First-principles data

r2SCAN+SOC gives metallic rhodium (Rh) a computed band gap E_g of 0.0 eV. In the lab, it shows a band gap of 0 eV (a metal, no gap).
PBE0 gives half-Heusler TiCoSb (F-43m) (+0.8% biaxial strain in the (001) plane) a computed band gap E_g of 2.1 eV.